Simulation summary

PBE predicts that ZrTaNbN3 in Imm2 (-0.5% uniaxial strain along [100]) has a lattice constant a of 3.127 angstrom, a cell parameter along the b axis of 4.473 angstrom, a cell parameter along the c axis of 9.611 angstrom, a calculated density of 10.06 g/cm³, a mean nearest-neighbor separation of 2.209 angstrom and a shortest Nb–neighbor distance in the first coordination shell of 2.231 angstrom.

PBEsol gives Rb₄PtPdC₄ in P3̄m1, no. 164 a lattice constant a of 5.339 angstrom, a cell parameter along the c axis of 10.43 angstrom, a calculated density of 4.457 g/cm³, a mean nearest-neighbor separation of 2.155 angstrom, a shortest Pt–neighbor distance in the first coordination shell of 1.964 angstrom and a distance from Pt to its farthest first-shell neighbor of 1.964 angstrom.

PBE predicts that ordered GaAs₀.₈Sb₀.₂ in R3m, no. 160 has a lattice constant a of 4.134 angstrom, a cell parameter along the c axis of 50.64 angstrom, a calculated density of 5.118 g/cm³ and a mean nearest-neighbor separation of 2.504 angstrom.

PBE gives Pr₄Mn₂As₅ in P3̄m1, no. 164 a lattice constant a of 4.257 angstrom and a cell parameter along the c axis of 17.54 angstrom. Experimentally, it has a = 4.253, c = 17.427 Å (single crystal, 295 K, single-crystal X-ray diffraction).

PBE predicts that TaRuRhCo in Pmmm, no. 47 has a lattice constant a of 3.775 angstrom, a cell parameter along the b axis of 3.819 angstrom, a cell parameter along the c axis of 3.860 angstrom, a calculated density of 13.25 g/cm³, a mean nearest-neighbor separation of 2.685 angstrom and a shortest Ta–neighbor distance in the first coordination shell of 2.685 angstrom.

PBE gives hexagonal Fe₃Sn a lattice constant a of 5.463 angstrom, a cell parameter along the c axis of 4.311 angstrom, a calculated density of 8.531 g/cm³, a mean nearest-neighbor separation of 2.536 angstrom, a shortest Sn–neighbor distance in the first coordination shell of 2.736 angstrom and a distance from Sn to its farthest first-shell neighbor of 2.763 angstrom. In experiments on Fe3Sn (P63/mmc), a = 5.462, c = 4.354 Å (powder X-ray diffraction).

PBE gives TiSiC₂ in P3m1, no. 156 a lattice constant a of 3.197 angstrom, a cell parameter along the c axis of 21.38 angstrom, a calculated density of 3.509 g/cm³, a mean nearest-neighbor separation of 1.942 angstrom, a shortest Si–neighbor distance in the first coordination shell of 1.895 angstrom and a distance from Si to its farthest first-shell neighbor of 1.943 angstrom.

PBEsol gives Cd₂PI in R3m, no. 160 (+1% uniaxial strain along [1-100]) a lattice constant a of 4.367 angstrom, a cell parameter along the c axis of 22.58 angstrom, a calculated density of 5.152 g/cm³, a mean nearest-neighbor separation of 2.587 angstrom, a shortest P–neighbor distance in the first coordination shell of 2.437 angstrom and a distance from P to its farthest first-shell neighbor of 2.517 angstrom.

PBEsol gives Hf₃Ta₃BC₅ in Cm, no. 8 (-0.8% biaxial strain in the (001) plane) a lattice constant a of 13.87 angstrom, a cell parameter along the b axis of 3.179 angstrom, a cell parameter along the c axis of 6.458 angstrom, a calculated density of 13.76 g/cm³, a mean nearest-neighbor separation of 2.231 angstrom and a shortest C–neighbor distance in the first coordination shell of 2.215 angstrom.

PBEsol gives ordered Sc₀.₂₅In₀.₂₅Al₀.₅N in Pm, no. 6 (+1.5% biaxial strain in the (100) plane) a lattice constant a of 5.043 angstrom, a cell parameter along the b axis of 3.341 angstrom, a cell parameter along the c axis of 5.963 angstrom, a calculated density of 4.459 g/cm³, a mean nearest-neighbor separation of 1.955 angstrom and a shortest Sc–neighbor distance in the first coordination shell of 2.077 angstrom.

PBEsol gives ScGaN2 in R-3m (at 12 GPa) a lattice constant a of 3.057 angstrom, a cell parameter along the c axis of 14.50 angstrom, a calculated density of 6.059 g/cm³, a mean nearest-neighbor separation of 2.126 angstrom and a ⟨d⟩ from the Ga site to its 6 NNs of 2.113 angstrom.

PBE gives ZnSiN₂ (zinc silicon nitride) in P3m1, no. 156 (+2.25% biaxial strain in the (0001) plane) a lattice constant a of 3.142 angstrom, a cell parameter along the c axis of 5.222 angstrom, a calculated density of 4.519 g/cm³, a mean nearest-neighbor separation of 1.808 angstrom, a shortest Zn–neighbor distance in the first coordination shell of 1.975 angstrom and a distance from Zn to its farthest first-shell neighbor of 2.132 angstrom.